Relaxed structures from a DFT study of Ni on Si's site in Si2CN4 (Aea2)

They can include metastable forms and reference structures, such as a clean host or a free molecule. Learned potentials proposed many of the starting structures, and made any amorphous part.

A periodic cell (C12N48NiSi23, charge +1, atomic moments summing to 1 μB), relaxed in r2SCAN with forces of up to 0.24 eV/Å left:
84
Lattice="10.9346 0 0 5.4673 -6.963 -7.2743 5.4673 6.963 -7.2743" pbc="T T T"
C 16.406 -0.02 -14.317
C 10.733 -0.002 -14.176
N 13.799 -1.212 -11.911
N 19.295 -1.196 -11.854
C 13.659 -0.016 -11.922
C 19.105 -0.004 -11.874
N 13.51 1.18 -11.879
N 18.912 1.183 -11.835
Si 7.707 -4.161 -9.713
Si 13.153 -4.157 -9.712
Si 10.433 -2.816 -9.718
Si 15.862 -2.785 -9.712
Si 11.473 2.811 -9.715
Si 16.937 2.831 -9.718
Si 8.741 4.135 -9.707
Si 14.193 4.143 -9.706
C 10.962 -0.01 -9.473
C 16.384 0.022 -9.454
N 11.106 1.186 -9.464
N 10.819 -1.206 -9.415
N 16.216 -1.172 -9.41
N 16.538 1.215 -9.436
N 11.633 -3.807 -8.969
N 17.12 -3.745 -9.01
N 8.914 -3.179 -8.98
N 14.36 -3.175 -8.959
N 7.517 3.172 -8.965
N 12.986 3.163 -8.958
N 10.258 3.777 -8.965
N 15.722 3.806 -8.968
Ni 5.94 -4.25 -7.261
Si 11.474 -4.175 -7.296
Si 8.751 -2.811 -7.319
Si 14.168 -2.798 -7.296
Si 7.679 2.809 -7.295
Si 13.141 2.828 -7.28
Si 10.413 4.129 -7.289
Si 15.866 4.111 -7.293
C 8.163 -0.021 -7.057
N 11.088 -5.787 -7.019
N 8.317 -1.219 -7.015
N 13.725 -1.194 -7.03
C 13.65 0.011 -7.046
N 8.008 1.171 -7.04
N 13.553 1.21 -7.007
N 10.786 5.749 -7.006
N 5.302 5.764 -7.02
N 5.139 -5.757 -6.72
N 7.588 -3.846 -6.554
N 12.987 -3.807 -6.539
N 10.25 -3.192 -6.546
N 15.713 -2.976 -6.535
N 6.167 3.187 -6.541
N 11.625 3.158 -6.535
N 8.903 3.757 -6.54
N 14.36 3.799 -6.534
Si 13.14 -4.148 -4.856
Si 10.403 -2.819 -4.866
Si 6.01 2.834 -4.863
Si 11.475 2.812 -4.854
Si 8.738 4.128 -4.87
Si 14.205 4.151 -4.852
Si 7.681 -4.156 -4.842
Si 4.944 -2.793 -4.828
N 10.753 -1.186 -4.657
C 5.457 0.018 -4.601
C 10.916 0.008 -4.635
N 5.606 1.212 -4.636
N 11.076 1.201 -4.554
N 5.3 -1.175 -4.505
N 6.163 -3.785 -4.121
N 11.626 -3.77 -4.114
N 3.428 -3.186 -4.107
N 8.893 -3.17 -4.108
N 13.007 3.142 -4.117
N 7.528 3.159 -4.113
N 4.8 3.81 -4.122
N 10.263 3.808 -4.116
N 2.912 -1.198 -2.179
N 8.353 -1.201 -2.156
C 2.723 -0.011 -2.179
C 8.211 -0.005 -2.196
N 8.074 1.191 -2.168
N 2.522 1.178 -2.11

A periodic cell (C12N48NiSi23, charge +1, atomic moments summing to 2.5 μB), relaxed in r2SCAN with forces of up to 0.25 eV/Å left:
84
Lattice="10.9346 0 0 5.4673 -6.963 -7.2743 5.4673 6.963 -7.2743" pbc="T T T"
C 16.398 -0.005 -14.317
C 10.873 -0.088 -14.198
N 13.807 -1.199 -11.886
N 19.312 -1.181 -11.858
C 13.656 -0.004 -11.881
C 19.13 0.012 -11.887
N 18.941 1.199 -11.852
N 13.495 1.189 -11.815
Si 7.72 -4.161 -9.738
Si 13.155 -4.156 -9.71
Si 10.437 -2.8 -9.716
Si 15.856 -2.79 -9.726
Si 11.475 2.823 -9.708
Si 16.949 2.816 -9.727
Si 8.732 4.136 -9.69
Si 14.211 4.147 -9.711
C 10.946 0.009 -9.459
C 16.445 -0.006 -9.452
N 10.787 -1.185 -9.412
N 16.26 -1.199 -9.389
N 11.101 1.203 -9.44
N 16.615 1.182 -9.444
N 11.64 -3.79 -8.965
N 17.135 -3.732 -9.014
N 8.917 -3.194 -8.983
N 14.368 -3.172 -8.962
N 7.512 3.172 -8.953
N 12.986 3.196 -8.958
N 15.718 3.743 -8.958
N 10.252 3.786 -8.958
Si 11.481 -4.162 -7.291
Si 8.754 -2.829 -7.307
Si 14.159 -2.755 -7.297
Si 7.686 2.786 -7.287
Si 13.133 2.842 -7.284
Si 10.404 4.143 -7.282
Si 15.885 4.057 -7.29
Ni 5.936 -4.202 -7.233
N 13.642 -1.168 -7.104
C 8.202 -0.028 -7.069
C 13.614 0.037 -7.086
N 5.416 5.677 -7.052
N 11.097 -5.774 -7.019
N 8.344 -1.225 -7.032
N 8.054 1.166 -7.048
N 13.574 1.238 -7.013
N 10.758 5.767 -7.005
N 5.316 -5.848 -6.773
N 7.609 -3.843 -6.537
N 12.996 -3.784 -6.542
N 10.267 -3.178 -6.544
N 15.662 -2.991 -6.493
N 6.166 3.125 -6.528
N 11.623 3.18 -6.53
N 8.891 3.764 -6.541
N 14.366 3.807 -6.546
Si 13.145 -4.135 -4.861
Si 10.402 -2.81 -4.861
Si 11.488 2.824 -4.853
Si 8.737 4.145 -4.872
Si 14.227 4.169 -4.866
Si 7.671 -4.149 -4.847
Si 4.927 -2.778 -4.811
Si 6.016 2.818 -4.84
N 10.762 -1.178 -4.629
C 10.934 0.014 -4.628
N 5.605 1.211 -4.557
N 11.102 1.208 -4.561
N 5.308 -1.175 -4.465
C 5.46 0.018 -4.546
N 6.151 -3.77 -4.112
N 11.629 -3.77 -4.118
N 3.416 -3.177 -4.085
N 8.892 -3.175 -4.107
N 7.538 3.166 -4.112
N 13.029 3.163 -4.135
N 4.812 3.818 -4.121
N 10.261 3.809 -4.121
C 2.689 -0.016 -2.174
C 8.249 0.004 -2.182
N 2.893 -1.2 -2.143
N 8.416 -1.188 -2.147
N 2.478 1.173 -2.135
N 8.09 1.198 -2.149

A periodic cell (C12N48NiSi23, charge +1, atomic moments summing to 4.1 μB), relaxed in r2SCAN with forces of up to 0.13 eV/Å left:
84
Lattice="10.9346 0 0 5.4673 -6.963 -7.2743 5.4673 6.963 -7.2743" pbc="T T T"
C 10.846 -0.088 -14.265
C 16.405 -0.009 -14.315
N 13.802 -1.185 -11.906
N 19.31 -1.181 -11.854
C 13.649 0.008 -11.93
C 19.141 0.012 -11.884
N 13.492 1.205 -11.899
N 18.964 1.203 -11.847
Si 7.713 -4.168 -9.75
Si 13.152 -4.159 -9.718
Si 10.434 -2.811 -9.716
Si 15.849 -2.794 -9.737
Si 11.471 2.818 -9.69
Si 16.946 2.807 -9.72
Si 8.727 4.13 -9.676
Si 14.217 4.15 -9.695
C 10.945 -0.001 -9.453
C 16.436 -0.015 -9.455
N 16.613 1.172 -9.455
N 10.767 -1.193 -9.404
N 16.244 -1.205 -9.384
N 11.124 1.189 -9.434
N 11.643 -3.789 -8.961
N 17.125 -3.736 -9.048
N 8.917 -3.215 -8.972
N 14.364 -3.182 -8.961
N 12.986 3.194 -8.955
N 15.718 3.734 -8.956
N 7.511 3.158 -8.95
N 10.248 3.779 -8.948
Ni 5.927 -4.2 -7.269
Si 11.487 -4.166 -7.287
Si 8.785 -2.816 -7.306
Si 14.146 -2.764 -7.303
Si 7.678 2.789 -7.28
Si 13.137 2.849 -7.279
Si 10.401 4.142 -7.276
Si 15.892 4.074 -7.288
N 13.68 -1.167 -7.102
C 8.218 -0.022 -7.054
C 13.625 0.038 -7.078
N 11.106 -5.778 -7.018
N 8.359 -1.22 -7.04
N 8.083 1.171 -7.02
N 13.558 1.236 -6.999
N 5.443 5.669 -7.049
N 10.764 5.763 -7.002
N 5.323 -5.849 -6.882
N 13.004 -3.79 -6.535
N 7.571 -3.741 -6.497
N 10.282 -3.177 -6.541
N 15.655 -2.996 -6.474
N 6.156 3.096 -6.532
N 11.621 3.175 -6.531
N 8.881 3.775 -6.541
N 14.366 3.811 -6.547
Si 13.143 -4.139 -4.852
Si 10.41 -2.81 -4.858
Si 11.483 2.824 -4.854
Si 8.732 4.151 -4.876
Si 14.226 4.169 -4.872
Si 7.671 -4.128 -4.821
Si 4.924 -2.775 -4.777
Si 6.011 2.82 -4.847
N 10.761 -1.178 -4.617
C 10.93 0.015 -4.616
N 11.094 1.209 -4.551
N 5.312 -1.175 -4.46
C 5.464 0.019 -4.534
N 5.612 1.21 -4.536
N 6.149 -3.774 -4.095
N 11.626 -3.777 -4.112
N 3.41 -3.174 -4.076
N 8.898 -3.17 -4.095
N 7.53 3.177 -4.115
N 13.028 3.163 -4.144
N 4.807 3.814 -4.119
N 10.255 3.818 -4.133
C 2.694 -0.022 -2.168
C 8.243 0.002 -2.18
N 8.069 1.193 -2.166
N 2.891 -1.207 -2.118
N 8.419 -1.189 -2.133
N 2.495 1.168 -2.149

A periodic cell (C12N48NiSi23, charge -3, atomic moments summing to 1 μB), relaxed in r2SCAN with forces of up to 0.27 eV/Å left:
84
Lattice="10.9346 0 0 5.4673 -6.963 -7.2743 5.4673 6.963 -7.2743" pbc="T T T"
C 21.497 -0.067 -14.295
C 16.445 0.029 -14.331
N 19.331 -1.214 -11.877
C 19.164 -0.019 -11.895
C 13.643 0.076 -11.882
N 13.348 1.242 -11.881
N 13.947 -1.097 -11.813
N 18.964 1.168 -11.826
Si 7.73 -4.227 -9.732
Si 13.194 -4.113 -9.692
Si 10.428 -2.815 -9.71
Si 16.944 2.724 -9.679
Si 11.481 2.876 -9.706
Si 14.247 4.131 -9.676
Si 15.989 -2.981 -9.639
Si 8.709 4.109 -9.638
N 10.786 -1.163 -9.529
C 10.959 0.03 -9.522
N 11.129 1.225 -9.466
N 16.41 -1.321 -9.371
C 16.483 -0.122 -9.431
N 16.557 1.093 -9.439
N 17.127 -4.084 -9.173
N 8.929 -3.198 -8.969
N 11.674 -3.74 -8.944
N 14.414 -3.192 -8.936
N 7.529 3.079 -8.916
N 12.984 3.213 -8.925
N 15.749 3.717 -8.936
N 10.244 3.778 -8.904
Si 11.521 -4.097 -7.263
Si 8.759 -2.817 -7.289
Si 14.221 -2.741 -7.263
N 13.426 -1.194 -7.322
Si 13.159 2.832 -7.256
Si 15.942 4.164 -7.265
Ni 5.804 -4.244 -7.18
N 8.59 -1.111 -7.205
C 13.482 0 -7.18
Si 7.707 2.816 -7.225
Si 10.419 4.164 -7.244
N 15.755 -5.874 -7.071
C 8.367 0.056 -7.059
N 11.125 -5.739 -7.037
N 13.52 1.2 -7.001
N 10.837 5.793 -7.022
N 8.183 1.24 -6.86
N 5.488 5.702 -6.898
N 14.4 3.787 -6.55
N 13.03 -3.784 -6.502
N 7.568 -3.638 -6.51
N 10.311 -3.139 -6.523
N 6.173 3.103 -6.521
N 11.641 3.198 -6.506
N 8.889 3.868 -6.505
N 15.647 -2.699 -6.431
Si 7.603 -4.047 -4.916
Si 14.261 4.124 -4.88
Si 13.164 -4.156 -4.833
Si 10.416 -2.843 -4.828
Si 4.882 -2.684 -4.799
Si 6.065 2.824 -4.839
Si 11.513 2.824 -4.812
Si 8.788 4.229 -4.816
N 11.109 1.175 -4.66
C 10.965 -0.019 -4.612
N 10.817 -1.217 -4.517
N 5.771 1.199 -4.524
C 5.452 0.046 -4.366
N 13.084 3.117 -4.165
N 11.626 -3.84 -4.084
N 6.149 -3.633 -4.066
N 8.908 -3.202 -4.067
N 5.143 -1.099 -4.143
N 7.56 3.252 -4.088
N 4.835 3.78 -4.11
N 10.295 3.816 -4.104
N 3.404 -3.207 -4.022
N 2.896 1.136 -2.331
N 7.998 1.18 -2.261
C 2.83 -0.059 -2.199
C 8.254 0.004 -2.198
N 8.482 -1.181 -2.109
N 2.782 -1.26 -2.021

A periodic cell (C12N48NiSi23, charge -4, atomic moments summing to 1.5 μB), relaxed in r2SCAN with forces of up to 0.23 eV/Å left:
84
Lattice="10.9346 0 0 5.4673 -6.963 -7.2743 5.4673 6.963 -7.2743" pbc="T T T"
C 21.505 -0.083 -14.304
N 13.303 1.249 -11.994
N 19.323 -1.203 -11.88
C 19.145 -0.01 -11.893
C 13.598 0.084 -11.931
N 13.876 -1.09 -11.79
N 18.964 1.178 -11.805
Si 7.693 -4.202 -9.75
Si 13.166 -4.119 -9.719
Si 15.951 -2.962 -9.657
Si 10.428 -2.835 -9.731
Si 16.919 2.745 -9.703
Si 11.441 2.882 -9.712
Si 8.687 4.115 -9.654
Si 14.215 4.127 -9.698
N 10.805 -1.178 -9.579
C 10.95 0.019 -9.564
C 16.437 -0.095 -9.456
N 16.522 1.119 -9.463
N 11.096 1.219 -9.503
N 16.347 -1.292 -9.389
N 17.106 -4.029 -9.176
N 11.653 -3.773 -8.964
N 8.923 -3.201 -8.997
N 14.377 -3.191 -8.956
N 7.497 3.089 -8.926
N 12.962 3.196 -8.945
N 15.718 3.724 -8.947
N 10.213 3.788 -8.917
Si 11.475 -4.208 -7.27
Si 8.772 -2.793 -7.32
Si 14.175 -2.745 -7.28
N 13.395 -1.184 -7.328
N 8.662 -1.074 -7.286
Si 13.106 2.835 -7.267
Si 15.893 4.154 -7.271
Si 10.408 4.252 -7.25
Ni 5.812 -4.225 -7.174
C 13.451 0.009 -7.188
Si 7.686 2.825 -7.234
N 15.819 -5.881 -7.111
C 8.377 0.074 -7.1
N 13.494 1.21 -7.009
N 11.113 -5.782 -6.894
N 8.133 1.239 -6.865
N 5.442 5.673 -6.871
N 10.806 5.81 -6.887
N 10.303 -3.135 -6.557
N 14.355 3.775 -6.555
N 12.997 -3.787 -6.528
N 7.55 -3.529 -6.51
N 6.14 3.102 -6.543
N 11.59 3.177 -6.528
N 8.857 3.875 -6.533
N 15.601 -2.698 -6.448
Si 13.138 -4.158 -4.866
Si 7.58 -4.026 -4.946
Si 10.394 -2.857 -4.867
Si 6.046 2.824 -4.859
Si 14.226 4.132 -4.887
Si 8.761 4.252 -4.854
Si 4.85 -2.693 -4.818
Si 11.467 2.833 -4.837
N 11.091 1.174 -4.655
C 10.924 -0.019 -4.628
N 10.749 -1.215 -4.549
N 5.761 1.197 -4.542
C 5.427 0.047 -4.392
N 5.103 -1.096 -4.186
N 13.043 3.124 -4.189
N 11.619 -3.809 -4.095
N 6.125 -3.635 -4.076
N 8.893 -3.21 -4.084
N 7.535 3.267 -4.112
N 4.805 3.763 -4.133
N 10.247 3.812 -4.113
N 3.374 -3.206 -4.039
N 2.823 1.148 -2.349
N 8.045 1.185 -2.322
C 2.787 -0.048 -2.222
C 8.234 0 -2.233
N 2.739 -1.252 -2.066
N 8.427 -1.192 -2.136
C 5.494 0.014 -0.129

A periodic cell (C12N48NiSi23, charge -4), relaxed in r2SCAN with forces of up to 0.45 eV/Å left:
84
Lattice="10.9346 0 0 5.4673 -6.963 -7.2743 5.4673 6.963 -7.2743" pbc="T T T"
C 11.063 -0.112 -14.317
C 16.387 -0.036 -14.346
N 19.225 -1.269 -11.891
N 13.858 -1.083 -11.864
C 19.103 -0.069 -11.903
C 13.594 0.119 -11.829
N 18.96 1.129 -11.842
N 13.352 1.289 -11.733
Si 10.424 -2.795 -9.766
Si 11.409 2.865 -9.758
Si 13.122 -4.168 -9.727
N 10.984 -1.186 -9.741
C 10.981 0.018 -9.656
Si 16.892 2.761 -9.688
Si 14.149 4.053 -9.731
Si 8.671 4.163 -9.672
Si 7.686 -4.121 -9.636
Si 15.892 -2.935 -9.626
N 10.978 1.222 -9.536
N 16.113 -1.235 -9.393
C 16.356 -0.061 -9.413
N 16.599 1.129 -9.378
N 17.108 -3.876 -9.058
N 11.601 -3.797 -8.978
N 8.911 -3.027 -9.002
N 15.661 3.72 -8.956
N 14.333 -3.272 -8.947
N 12.907 3.137 -8.938
N 7.459 3.187 -8.93
N 10.187 3.775 -8.916
N 9.191 -0.811 -7.414
Si 11.425 -4.161 -7.298
Si 14.145 -2.864 -7.27
Si 8.814 -2.528 -7.326
N 13.359 -1.303 -7.279
Si 13.062 2.735 -7.273
Si 7.635 2.87 -7.252
Si 15.8 4.15 -7.279
C 13.387 -0.107 -7.175
C 8.61 0.222 -7.193
Si 10.375 4.116 -7.245
N 6.047 -5.989 -7.118
N 10.99 -5.798 -7.101
Ni 6.672 -4.301 -7.083
N 13.4 1.1 -7.025
N 10.869 5.722 -6.992
N 8.056 1.268 -6.926
N 15.984 5.727 -6.899
N 12.943 -3.91 -6.531
N 10.256 -3.187 -6.538
N 15.565 -2.935 -6.484
N 11.558 3.107 -6.49
N 6.105 3.154 -6.548
N 14.301 3.665 -6.542
N 8.835 3.878 -6.514
N 7.485 -2.725 -6.369
Si 7.491 -3.966 -5.111
Si 4.81 -2.724 -4.879
Si 6.012 2.817 -4.876
Si 14.174 4.063 -4.883
Si 13.107 -4.195 -4.844
Si 10.344 -2.892 -4.845
Si 11.436 2.793 -4.776
Si 8.721 4.263 -4.821
N 10.784 -1.256 -4.554
C 10.903 -0.053 -4.587
N 5.77 1.186 -4.562
N 11.017 1.15 -4.562
C 5.365 0.048 -4.5
N 4.957 -1.074 -4.363
N 11.57 -3.878 -4.103
N 6.089 -3.576 -4.081
N 8.862 -3.271 -4.095
N 13.002 3.091 -4.12
N 7.498 3.246 -4.11
N 4.762 3.733 -4.142
N 10.223 3.808 -4.09
N 3.333 -3.213 -4.046
C 8.135 -0.066 -2.261
N 7.956 1.129 -2.283
N 2.849 1.23 -2.26
N 8.292 -1.261 -2.195
C 2.821 0.03 -2.188
N 2.819 -1.183 -2.065

A periodic cell (C24N96NiSi47, charge -2, atomic moments summing to 1.8 μB), relaxed in r2SCAN:
168
Lattice="0 -13.9259 0 0 0 -14.5487 10.9346 -6.963 -7.2743" pbc="T T T"
C 10.802 -7.088 -21.187
N 10.196 -16.875 -21.056
N 10.7 -19.877 -20.823
Si 7.666 -18.071 -19.399
Si 10.385 -16.716 -19.417
Si 8.763 -9.768 -19.418
N 8.406 -8.143 -19.154
C 8.171 -6.96 -19.155
N 7.896 -5.791 -19.082
C 10.903 -13.922 -19.017
N 10.693 -15.101 -18.922
N 7.541 -10.733 -18.657
N 10.27 -10.13 -18.66
N 8.882 -17.139 -18.622
Si 8.729 -16.753 -16.97
Si 7.692 -11.099 -16.983
Si 4.939 -9.785 -16.97
Si 10.421 -9.758 -16.99
Si 5.992 -4.136 -16.976
N 8.331 -15.125 -16.693
C 8.202 -13.927 -16.739
N 8.067 -12.727 -16.722
N 5.331 -8.155 -16.72
N 10.787 -8.133 -16.714
C 5.469 -6.959 -16.744
N 5.61 -5.761 -16.71
N 7.503 -17.71 -16.214
N 10.243 -17.096 -16.213
N 6.179 -10.743 -16.233
N 3.437 -10.157 -16.238
N 8.91 -10.13 -16.231
N 4.775 -3.174 -16.223
Si 6.02 -11.092 -14.552
Si 8.75 -9.773 -14.555
Si 7.658 -18.059 -14.543
Si 4.919 -16.738 -14.55
Si 10.398 -16.739 -14.545
Ni 0.408 -11.374 -14.511
Si 3.251 -9.858 -14.541
Si 2.214 -4.199 -14.548
N 5.299 -15.112 -14.285
N 10.758 -15.104 -14.284
C 5.473 -13.918 -14.318
C 10.927 -13.911 -14.318
N 5.659 -12.727 -14.29
N 2.91 -8.199 -14.31
N 8.366 -8.149 -14.287
C 2.776 -7.006 -14.328
C 8.199 -6.955 -14.309
N 2.665 -5.8 -14.286
N 8.031 -5.762 -14.271
N 0.023 -1.298 -14.269
N 6.144 -17.701 -13.797
N 8.878 -17.092 -13.802
N 2.161 -10.858 -13.783
N 7.546 -10.753 -13.806
N 4.833 -10.102 -13.818
N 10.264 -10.121 -13.799
N 0.685 -3.902 -13.809
N 3.408 -3.181 -13.804
Si 8.732 -16.736 -12.121
Si 2.196 -11.109 -12.143
Si 7.686 -11.091 -12.123
Si 4.937 -9.776 -12.137
Si 10.422 -9.77 -12.117
Si 0.541 -4.174 -12.12
Si 5.989 -4.13 -12.121
Si 3.252 -2.793 -12.135
N 2.874 -15.105 -11.876
N 8.331 -15.109 -11.879
C 8.197 -13.913 -11.891
N 5.319 -8.146 -11.85
N 10.804 -8.149 -11.858
C 5.463 -6.95 -11.884
N 5.609 -5.753 -11.852
C 2.712 -13.906 -11.813
N 8.057 -12.715 -11.847
N 2.563 -12.72 -11.669
N 0.171 -5.766 -11.743
N 7.505 -17.702 -11.379
N 10.243 -17.078 -11.398
N 0.698 -10.688 -11.37
N 6.172 -10.73 -11.382
N 3.442 -10.139 -11.368
N 8.904 -10.122 -11.376
N 2.056 -3.781 -11.377
N 4.774 -3.154 -11.381
Si 7.669 -18.058 -9.697
Si 10.428 -16.809 -9.681
Si 4.934 -16.725 -9.706
Si 0.539 -11.072 -9.72
Si 6.015 -11.086 -9.707
Si 3.278 -9.773 -9.71
Si 8.762 -9.78 -9.69
Si 2.212 -4.132 -9.705
N 5.288 -15.094 -9.456
C 10.929 -13.963 -9.473
C 0.008 -13.898 -9.475
C 5.466 -13.903 -9.473
C 8.2 -6.965 -9.466
C 2.753 -6.947 -9.454
N 7.99 -5.779 -9.469
N 10.744 -15.147 -9.443
N 0.161 -12.704 -9.431
N 5.64 -12.71 -9.43
N 8.394 -8.155 -9.415
N 2.918 -8.14 -9.427
N 2.593 -5.752 -9.414
N 6.147 -17.692 -8.954
N 8.883 -17.119 -8.955
N 7.527 -10.739 -8.956
N 10.262 -10.176 -8.95
N 4.798 -10.121 -8.955
N 0.7 -3.763 -8.952
N 3.421 -3.156 -8.951
N 2.051 -10.719 -8.946
Si 8.731 -16.71 -7.274
Si 2.205 -11.079 -7.276
Si 7.691 -11.103 -7.279
Si 4.955 -9.763 -7.283
Si 10.451 -9.802 -7.268
Si 0.54 -4.129 -7.28
Si 5.999 -4.118 -7.273
Si 3.266 -2.798 -7.276
N 8.077 -15.124 -7.182
C 8.077 -13.925 -7.111
C 5.452 -6.937 -7.052
N 2.876 -15.102 -7.012
C 2.728 -13.905 -7.045
N 2.58 -12.71 -7.019
N 8.05 -12.719 -6.99
N 5.322 -8.136 -7.015
N 0.16 -5.754 -7.019
N 5.574 -5.739 -7.031
N 7.507 -17.719 -6.524
N 0.693 -10.725 -6.524
N 6.174 -10.724 -6.532
N 3.44 -10.119 -6.541
N 8.91 -10.146 -6.536
N 2.054 -3.775 -6.528
N 4.778 -3.146 -6.524
Si 6.025 -11.083 -4.857
Si 3.288 -9.783 -4.859
Si 2.209 -4.139 -4.851
Si 4.931 -16.723 -4.843
Si 0.545 -11.08 -4.837
N 5.284 -15.092 -4.575
C 0.017 -13.913 -4.627
C 5.467 -13.901 -4.617
N 0.162 -12.72 -4.624
N 5.647 -12.71 -4.601
N 2.914 -8.152 -4.598
C 2.752 -6.959 -4.628
N 2.593 -5.764 -4.604
N 6.147 -17.682 -4.096
N 2.092 -10.767 -4.147
N 4.809 -10.118 -4.11
N 0.694 -3.795 -4.103
N 3.417 -3.168 -4.099
Si 2.193 -11.114 -2.44
Si 0.537 -4.181 -2.424
Si 3.251 -2.823 -2.414
C 2.765 -13.937 -2.215
N 2.677 -12.741 -2.247
N 0.173 -5.802 -2.181
N 2.868 -15.141 -2.136
N 0.683 -10.838 -1.813
N 2.056 -3.827 -1.679

A periodic cell (C24N96NiSi47, atomic moments summing to 3.3 μB), relaxed in r2SCAN:
168
Lattice="0 -13.9259 0 0 0 -14.5487 10.9346 -6.963 -7.2743" pbc="T T T"
N 10.715 -19.774 -21.462
N 10.88 -8.259 -21.53
C 10.798 -7.049 -21.533
N 10.186 -16.858 -21.038
Si 7.672 -18.068 -19.392
Si 10.38 -16.689 -19.365
Si 8.743 -9.775 -19.403
C 8.197 -6.959 -19.161
N 8.361 -8.154 -19.149
N 8.028 -5.768 -19.109
C 10.923 -13.906 -19.031
N 10.749 -15.094 -18.931
N 7.531 -10.75 -18.653
N 10.262 -10.12 -18.656
N 8.872 -17.101 -18.623
Si 8.721 -16.744 -16.954
Si 7.686 -11.108 -16.977
Si 4.952 -9.784 -16.984
Si 10.414 -9.767 -16.976
Si 5.996 -4.149 -16.971
N 8.334 -15.124 -16.669
C 8.198 -13.927 -16.716
N 8.058 -12.73 -16.699
N 5.306 -8.16 -16.704
N 10.784 -8.144 -16.706
C 5.461 -6.965 -16.733
N 5.612 -5.77 -16.699
N 7.507 -17.722 -16.216
N 10.243 -17.098 -16.218
N 6.169 -10.749 -16.23
N 3.439 -10.164 -16.237
N 8.9 -10.133 -16.228
N 4.779 -3.179 -16.221
Si 6.018 -11.11 -14.554
Si 3.288 -9.794 -14.562
Si 8.744 -9.779 -14.55
Si 7.664 -18.075 -14.542
Si 4.933 -16.744 -14.546
Si 10.401 -16.741 -14.545
Ni 0.438 -11.161 -14.517
Si 2.214 -4.169 -14.541
N 5.305 -15.119 -14.28
N 10.776 -15.116 -14.273
C 5.468 -13.925 -14.312
N 5.63 -12.731 -14.284
N 2.902 -8.173 -14.311
N 8.359 -8.16 -14.272
C 2.759 -6.978 -14.319
C 8.2 -6.965 -14.3
N 2.627 -5.782 -14.27
N 8.041 -5.771 -14.265
N 6.148 -17.713 -13.795
N 8.881 -17.1 -13.802
N 2.107 -10.751 -13.783
N 7.532 -10.758 -13.803
N 4.807 -10.132 -13.809
N 10.259 -10.13 -13.798
N 0.689 -3.866 -13.797
N 3.414 -3.175 -13.799
Si 8.724 -16.745 -12.127
Si 2.194 -11.097 -12.115
Si 7.68 -11.107 -12.124
Si 4.94 -9.785 -12.126
Si 10.414 -9.778 -12.121
Si 0.54 -4.148 -12.108
Si 5.992 -4.145 -12.121
Si 3.267 -2.812 -12.123
N 2.888 -15.115 -11.863
C 2.72 -13.921 -11.885
C 8.203 -13.926 -11.877
N 5.308 -8.158 -11.858
C 5.461 -6.963 -11.885
N 5.611 -5.767 -11.852
N 8.354 -15.122 -11.844
N 2.552 -12.728 -11.848
N 8.054 -12.73 -11.847
N 10.797 -8.156 -11.846
N 0.161 -5.752 -11.778
N 7.511 -17.718 -11.376
N 10.246 -17.098 -11.392
N 0.677 -10.724 -11.381
N 6.163 -10.748 -11.379
N 3.43 -10.143 -11.367
N 8.897 -10.135 -11.375
N 2.055 -3.779 -11.371
N 4.781 -3.17 -11.372
Si 7.663 -18.087 -9.702
Si 10.385 -16.764 -9.712
Si 4.939 -16.74 -9.696
Si 0.528 -11.09 -9.705
Si 6.007 -11.105 -9.703
Si 3.272 -9.775 -9.696
Si 8.749 -9.793 -9.696
Si 2.209 -4.139 -9.695
C 0.005 -13.912 -9.469
C 5.47 -13.921 -9.462
C 2.744 -6.957 -9.456
C 8.215 -6.979 -9.455
N 8.005 -5.794 -9.457
N 10.771 -15.151 -9.4
N 5.297 -15.113 -9.437
N 0.161 -12.717 -9.444
N 5.642 -12.729 -9.426
N 2.906 -8.15 -9.425
N 8.423 -8.165 -9.395
N 2.583 -5.762 -9.426
N 2.047 -10.739 -8.955
N 7.519 -10.744 -8.952
N 4.789 -10.138 -8.954
N 0.694 -3.777 -8.95
N 6.157 -17.707 -8.947
N 8.895 -17.145 -8.948
N 10.254 -10.195 -8.948
N 3.425 -3.17 -8.947
Si 8.692 -16.702 -7.284
Si 2.203 -11.102 -7.281
Si 7.673 -11.102 -7.277
Si 10.418 -9.852 -7.272
Si 4.945 -9.778 -7.28
Si 0.537 -4.141 -7.275
Si 6.001 -4.143 -7.269
Si 3.271 -2.813 -7.271
N 8.099 -15.117 -7.189
C 8.096 -13.915 -7.113
N 2.892 -15.116 -7.001
C 2.736 -13.921 -7.038
N 2.58 -12.726 -7.013
N 8.075 -12.715 -6.99
N 5.324 -8.157 -7.006
C 0 -6.959 -7.034
C 5.472 -6.961 -7.038
N 0.159 -5.764 -7.007
N 5.617 -5.766 -7.01
N 7.516 -17.718 -6.52
N 6.159 -10.75 -6.529
N 0.687 -10.748 -6.529
N 3.428 -10.134 -6.539
N 8.895 -10.144 -6.528
N 2.053 -3.784 -6.526
N 4.783 -3.173 -6.52
Si 0.541 -11.104 -4.854
Si 6.014 -11.109 -4.853
Si 3.282 -9.78 -4.864
Si 2.209 -4.147 -4.853
Si 4.937 -16.743 -4.844
N 5.307 -15.118 -4.572
C 0.012 -13.923 -4.601
C 5.47 -13.925 -4.607
N 0.162 -12.727 -4.567
N 5.63 -12.73 -4.578
N 2.896 -8.161 -4.58
C 2.742 -6.966 -4.614
N 2.585 -5.771 -4.585
N 6.15 -17.714 -4.097
N 2.076 -10.766 -4.13
N 4.796 -10.136 -4.112
N 0.693 -3.795 -4.101
N 3.419 -3.176 -4.097
Si 2.237 -11.128 -2.454
Si 0.546 -4.171 -2.431
Si 3.264 -2.838 -2.419
C 2.715 -13.953 -2.186
N 2.561 -12.758 -2.182
C 0.024 -6.998 -2.181
N 0.203 -5.808 -2.175
N 2.867 -15.147 -2.127
N 0.716 -10.741 -1.756
N 2.053 -3.814 -1.671
